{"formula": "Pb2InIBr4", "sg": "I4/mcm, no. 140", "xc": "DFT-HSE06", "theoretical band gap [eV]": 2.50}
{"formula": "CsAuI2Cl", "sg": "I4/mmm, no. 139", "xc": "DFT-HSE06", "theoretical band gap [eV]": 1.00}
{"formula": "Cs2PtTe2", "sg": "Immm, no. 71", "xc": "DFT-HSE06", "theoretical band gap [eV]": 1.73}
{"formula": "rubidium hexafluoroantimonate (RbSbF6)", "sg": "Fm-3m, no. 225", "xc": "GW (G0W0 from r²SCAN)", "theoretical band gap [eV]": 11.45}
{"formula": "CsAuCl2", "sg": "I4/mcm, no. 140", "xc": "DFT-HSE06", "theoretical band gap [eV]": 4.33}
{"formula": "Pb2YF7", "sg": "C2/c", "xc": "DD-RSH-CAM with spin-orbit coupling", "theoretical band gap [eV]": 7.25}
{"formula": "Li2IrIn", "sg": "F-43m, no. 216", "xc": "DFT-PBE", "theoretical band gap [eV]": 0.00}
{"formula": "zinc-blende ZnSe", "sg": "F-43m", "xc": "DFT-r2SCAN", "theoretical band gap [eV]": 1.87, "experiment": "band gap 2.8 eV (bulk)"}
{"formula": "Zr3N2Se2Br2", "sg": "P-3m1", "case": "start: r²SCAN", "xc": "GW (G0W0 from r²SCAN)", "theoretical band gap [eV]": 1.13}
{"formula": "Ga12O17", "sg": "P6_3/mmc, no. 194", "xc": "DFT-r2SCAN", "theoretical band gap [eV]": 3.09}
{"formula": "pyrochlore Lu2Hf2O7", "sg": "Fd-3m", "xc": "r²SCANh", "theoretical band gap [eV]": 4.07}
{"formula": "RbLi3TiS4", "sg": "I222, no. 23", "xc": "r²SCANh", "theoretical band gap [eV]": 3.37}
{"formula": "CsNaMoO4", "sg": "P3", "xc": "r²SCANh", "theoretical band gap [eV]": 5.94}
{"formula": "NaTlPbO2", "sg": "P2_1/m, no. 11", "xc": "DFT-HSE06", "theoretical band gap [eV]": 1.96}
{"formula": "SrNi5Ge3", "sg": "Cmcm, no. 63", "case": "no spin", "xc": "DFT-r2SCAN", "theoretical band gap [eV]": 0.00}
{"formula": "WReCo2Si2", "sg": "Imm2, no. 44", "xc": "DFT-r2SCAN", "theoretical band gap [eV]": 0.00}
{"formula": "U2FeSi", "sg": "I4/mcm", "xc": "DFT-r2SCAN", "theoretical band gap [eV]": 0.00}
{"formula": "NaGaTe2", "sg": "I4/mcm, no. 140", "xc": "r²SCAN+rVV10", "theoretical band gap [eV]": 0.48}
{"formula": "Li2AuBr3", "sg": "R-3m, no. 166", "xc": "DFT-HSE06", "theoretical band gap [eV]": 4.10}
{"formula": "TlAgTe", "sg": "P4/nmm, no. 129", "xc": "DFT-r2SCAN", "theoretical band gap [eV]": 0.73}
{"formula": "LiNi3FeO5", "sg": "Cm, no. 8", "xc": "r²SCAN+U", "theoretical band gap [eV]": 2.45}
{"formula": "Hg3SbAsS3", "sg": "P3, no. 143", "xc": "DFT-HSE06", "theoretical band gap [eV]": 2.08}
{"formula": "LaSeF", "sg": "P63/mmc", "xc": "DFT-HSE06", "theoretical band gap [eV]": 2.62, "experiment": "band gap 2.81 eV (powder, diffuse reflectance)"}
{"formula": "Ca5Te3O14", "sg": "Cmce", "xc": "DD-r²SCANH with spin-orbit coupling", "theoretical band gap [eV]": 5.10}